Calculated properties

- InTe [Fm-3m]: PET-OMAD-S (machine-learned potential) isotropic aggregate V_P 3.132 km s⁻¹, transverse sound velocity v_t of the polycrystalline aggregate 1.567 km s⁻¹, Debye temperature Θ_D from the average sound velocity 170.3 K [expt.: InTe (I4/mcm): Debye temperature = 169 K (single crystal, calorimetric, T^3 term of the specific heat)]